DFT results

Q: What does PET-MAD-S 1.6 (machine-learned potential) give for Zr2TiPdSi4 (space group Pm)?
A: The modulus of rigidity (Hill average) is 54.07 GPa and the polycrystalline Young's modulus (Hill) is 138.5 GPa.

Q: What does MACE-MPA-0+D3(BJ) (machine-learned potential) give for ordered In0.5Ga1.5O3 (space group Cm)?
A: The modulus of rigidity (Hill average) is 50.89 GPa, the polycrystalline Young's modulus (Hill) is 127.7 GPa, the Poisson's ratio (Hill) is 0.255, the longitudinal wave velocity of the polycrystalline aggregate is 5.132 km/s, the vt (polycrystal) is 2.944 km/s and the elastic-constant Debye temperature TD is 426.7 K.

Task: estimate the PBEsol result for ordered Ba0.5Sr0.5Hf0.5Ti0.5O3 (space group Pmmm).
Answer: modulus of rigidity (Hill average) 105.2 GPa and polycrystalline Young's modulus (Hill) 263.2 GPa

Experimentally, GaAs (F-43m) has a shear modulus of 46.6 GPa, a Young's modulus of 118 GPa, a C11 of 118 GPa (zincblende), a C12 of 53.72 GPa (zincblende, single crystal, 298 K, adiabatic) and a C44 of 58.9 GPa (single crystal).
Q: What does LDA give for zinc-blende GaAs (space group F-43m)?
A: The modulus of rigidity (Hill average) is 44.43 GPa, the polycrystalline Young's modulus (Hill) is 111.5 GPa, the C11 is 117.0 GPa, the C12 is 55.36 GPa and the C44 is 56.77 GPa.

Task: estimate the EAM (force field) result for Fe3PtPdNi (space group Pmm2).
Answer: modulus of rigidity (Hill average) 46.19 GPa, polycrystalline Young's modulus (Hill) 126.4 GPa, Poisson's ratio (Hill) 0.368, longitudinal wave velocity of the polycrystalline aggregate 4.340 km/s, vt (polycrystal) 1.985 km/s and elastic-constant Debye temperature TD 287.3 K

Task: estimate the MACE-MPA-0 (machine-learned potential) result for Sr2TiPbO6 (space group Fm-3m).
Answer: modulus of rigidity (Hill average) 68.91 GPa, polycrystalline Young's modulus (Hill) 177.4 GPa, C11 253.3 GPa, C12 81.73 GPa and C44 59.51 GPa

Task: estimate the MACE-MPA-0 (machine-learned potential) result for Ba2TiPbO6 (space group Fm-3m).
Answer: modulus of rigidity (Hill average) 72.59 GPa, polycrystalline Young's modulus (Hill) 183.8 GPa, C11 226.8 GPa, C12 83.01 GPa and C44 73.05 GPa

Experiment gives ZnS (F-43m) a shear modulus of 33 GPa (cubic, 293 K, polycrystal average from single-crystal data), a Young's modulus of 75 GPa (zincblende), a C44 of 44.83 GPa (cubic, single crystal, 300 K, ultrasonic), a transverse speed of sound of 2.776 km/s (295 K, Voigt-Reuss-Hill average of measured elastic constants) and a Debye temperature of 315 K (zincblende).
Q: What does PBEsol+D3(BJ) give for zincblende ZnS (space group F-43m)?
A: The modulus of rigidity (Hill average) is 24.44 GPa, the polycrystalline Young's modulus (Hill) is 66.82 GPa, the C44 is 35.80 GPa, the vt (polycrystal) is 2.370 km/s and the elastic-constant Debye temperature TD is 300.1 K.

Task: estimate the PET-OMat-S (machine-learned potential) result for Ni3Ag3Bi2 (space group Pm).
Answer: modulus of rigidity (Hill average) 16.63 GPa and polycrystalline Young's modulus (Hill) 46.21 GPa

Q: What does MACE-MPA-0 (machine-learned potential) give for ordered Ga0.2Sc0.6Al0.2N (space group R3m)?
A: The modulus of rigidity (Hill average) is 122.8 GPa, the polycrystalline Young's modulus (Hill) is 308.9 GPa, the C11 is 412.9 GPa, the C12 is 141.2 GPa, the C13 is 89.44 GPa and the C33 is 445.4 GPa.

Task: estimate the PBE result for ordered In0.5Ga0.5Sb0.5As0.5 (space group Pmm2).
Answer: modulus of rigidity (Hill average) 26.00 GPa, polycrystalline Young's modulus (Hill) 65.59 GPa, Poisson's ratio (Hill) 0.261, Vickers hardness (empirical model) 3.926 GPa, longitudinal wave velocity of the polycrystalline aggregate 3.895 km/s and vt (polycrystal) 2.214 km/s

Task: estimate the SevenNet-0+D3(BJ) (machine-learned potential) result for VCr2AlO6 (space group R3) (remark: not the ground state).
Answer: modulus of rigidity (Hill average) 60.44 GPa, polycrystalline Young's modulus (Hill) 165.0 GPa, C11 288.5 GPa, C12 175.1 GPa, C13 157.8 GPa and C33 271.1 GPa

In the lab, MgO (Fm-3m) shows a Young's modulus of 310 GPa (at room temperature, on a single crystal). In the lab, MgO (periclase, Fm-3m) shows a shear modulus of 129.4 GPa.
Task: estimate the PET-OMAD-S (machine-learned potential) result for wurtzite MgO (space group P63mc).
Answer: modulus of rigidity (Hill average) 41.48 GPa, polycrystalline Young's modulus (Hill) 111.1 GPa and energy relative to the rock-salt phase 118.9 meV atom⁻¹

In experiments on CrSi2 (P6222), the shear modulus is 153.3 GPa (single crystal), the Young's modulus is 354.6 GPa (single crystal), the C11 is 372.2 GPa (single crystal), the C12 is 45.3 GPa (single crystal) and the C13 is 82.6 GPa (single crystal).
Q: What does PW91 give for C40 CrSi2 (space group P6_222)?
A: The modulus of rigidity (Hill average) is 152.8 GPa, the polycrystalline Young's modulus (Hill) is 363.4 GPa, the C11 is 393.3 GPa, the C12 is 68.37 GPa and the C13 is 107.6 GPa.

Task: estimate the MACE-MPA-0 (machine-learned potential) result for NiAgCu2 (space group R3m).
Answer: modulus of rigidity (Hill average) 44.79 GPa, polycrystalline Young's modulus (Hill) 120.0 GPa, C11 210.2 GPa, C12 100.4 GPa, C13 75.13 GPa and C33 204.9 GPa

Task: estimate the PET-OMat-S (machine-learned potential) result for HfTaZrN3 (space group P3m1).
Answer: modulus of rigidity (Hill average) 116.0 GPa, polycrystalline Young's modulus (Hill) 304.3 GPa, C11 413.5 GPa, C12 174.1 GPa, C13 221.2 GPa and C33 364.1 GPa

Q: What does PET-OMAD-S (machine-learned potential) give for ordered W0.5Mo0.5Si2 (space group P2)?
A: The modulus of rigidity (Hill average) is 134.6 GPa and the polycrystalline Young's modulus (Hill) is 332.2 GPa.

Task: estimate the MACE-MPA-0 (machine-learned potential) result for ordered W0.5Mo0.5 (space group Cmmm).
Answer: modulus of rigidity (Hill average) 132.5 GPa, polycrystalline Young's modulus (Hill) 351.8 GPa, total energy with respect to the Cmme structure 5.61 meV atom⁻¹, Poisson's ratio (Hill) 0.327, longitudinal wave velocity of the polycrystalline aggregate 5.933 km/s and vt (polycrystal) 3.007 km/s

Experiment gives NbP (I41md) a C11 of 350 GPa (tetragonal non-centrosymmetric, single crystal, 77 K, ultrasound pulse-echo) and a C33 of 270 GPa (tetragonal non-centrosymmetric, single crystal, 77 K, ultrasound pulse-echo).
Q: What does PBEsol give for NbP (space group I4_1md)?
A: The modulus of rigidity (Hill average) is 117.1 GPa, the polycrystalline Young's modulus (Hill) is 294.7 GPa, the C11 is 350.2 GPa, the C12 is 166.3 GPa, the C13 is 133.8 GPa and the C33 is 280.9 GPa.

Task: estimate the MACE-MPA-0 (machine-learned potential) result for ordered InP0.25As0.5Sb0.25 (space group Pm).
Answer: modulus of rigidity (Hill average) 19.83 GPa and polycrystalline Young's modulus (Hill) 52.61 GPa

Q: What does PET-OMat-S (machine-learned potential) give for ordered AlAs0.5Sb0.5 (space group P-4m2)?
A: The modulus of rigidity (Hill average) is 32.69 GPa, the polycrystalline Young's modulus (Hill) is 82.32 GPa, the C11 is 107.3 GPa, the C12 is 22.56 GPa, the C13 is 41.98 GPa and the C33 is 84.57 GPa.

Q: What does PET-OMat-S (machine-learned potential) give for AgLi (space group Pm-3m) (in the AgMg lattice)?
A: The modulus of rigidity (Hill average) is 7.22 GPa, the polycrystalline Young's modulus (Hill) is 19.40 GPa, the C11 is 22.00 GPa, the C12 is 19.86 GPa, the C44 is 19.26 GPa and the Poisson's ratio (Hill) is 0.343.

Q: What does PET-OMAD-S (machine-learned potential) give for TiAl3-type Pd3In (space group I4/mmm) (initial symmetry I4/mmm, configuration 2)?
A: The modulus of rigidity (Hill average) is 49.78 GPa, the polycrystalline Young's modulus (Hill) is 135.4 GPa, the C11 is 210.7 GPa, the C12 is 113.4 GPa, the C13 is 151.8 GPa and the C33 is 197.3 GPa.

Q: What does PBEsol give for hexagonal WO3 (space group P6/mmm)?
A: The modulus of rigidity (Hill average) is 116.3 GPa, the polycrystalline Young's modulus (Hill) is 288.6 GPa, the C11 is 388.5 GPa, the C12 is 91.57 GPa and the C13 is 32.36 GPa.

Q: What does MACE-MPA-0 (machine-learned potential) give for Ca2TiSnO6 (space group P4/mmm)?
A: The modulus of rigidity (Hill average) is 92.15 GPa, the polycrystalline Young's modulus (Hill) is 234.0 GPa, the C11 is 291.1 GPa, the C12 is 125.6 GPa, the C13 is 95.55 GPa and the C33 is 306.7 GPa.

Q: What does PET-MAD-S 1.6 (machine-learned potential) give for ordered NbSe0.5S0.5 (space group P-6m2)?
A: The modulus of rigidity (Hill average) is 85.49 GPa, the polycrystalline Young's modulus (Hill) is 214.7 GPa, the C11 is 203.8 GPa, the C12 is 91.20 GPa, the C13 is 119.1 GPa and the C33 is 281.9 GPa.

Task: estimate the SevenNet-0 (machine-learned potential) result for ordered TiVW0.5Mo0.5 (space group C2/m).
Answer: modulus of rigidity (Hill average) 30.02 GPa and polycrystalline Young's modulus (Hill) 84.98 GPa

Task: estimate the EAM (force field) result for CoPtNi (space group P3m1).
Answer: modulus of rigidity (Hill average) 57.77 GPa, polycrystalline Young's modulus (Hill) 157.1 GPa, C11 288.2 GPa, C12 155.9 GPa, C13 129.4 GPa and C33 280.6 GPa

Q: What does PET-OMat-S (machine-learned potential) give for ordered Mg0.6Zn0.4S0.6Se0.4 (space group Cm)?
A: The modulus of rigidity (Hill average) is 21.53 GPa, the polycrystalline Young's modulus (Hill) is 57.11 GPa, the Poisson's ratio (Hill) is 0.326, the longitudinal wave velocity of the polycrystalline aggregate is 5.061 km/s, the vt (polycrystal) is 2.570 km/s and the elastic-constant Debye temperature TD is 300.2 K.

Q: What does SevenNet-l3i5 (machine-learned potential) give for RuCuAl2 (space group Cmmm)?
A: The modulus of rigidity (Hill average) is 48.76 GPa, the polycrystalline Young's modulus (Hill) is 130.7 GPa, the Poisson's ratio (Hill) is 0.341, the longitudinal wave velocity of the polycrystalline aggregate is 6.022 km/s, the vt (polycrystal) is 2.960 km/s and the elastic-constant Debye temperature TD is 390.3 K.

Q: What does LDA give for hexagonal K3Bi (space group P63/mmc)?
A: The modulus of rigidity (Hill average) is 7.97 GPa, the polycrystalline Young's modulus (Hill) is 20.40 GPa, the C11 is 30.10 GPa, the C12 is 13.21 GPa, the C13 is 5.00 GPa and the C33 is 32.87 GPa.

Q: What does PET-OMAD-S (machine-learned potential) give for PbSi3C2Ge2 (space group Cmm2)?
A: The modulus of rigidity (Hill average) is 46.62 GPa, the polycrystalline Young's modulus (Hill) is 119.3 GPa, the Poisson's ratio (Hill) is 0.280, the longitudinal wave velocity of the polycrystalline aggregate is 5.187 km/s, the vt (polycrystal) is 2.868 km/s and the elastic-constant Debye temperature TD is 370.9 K.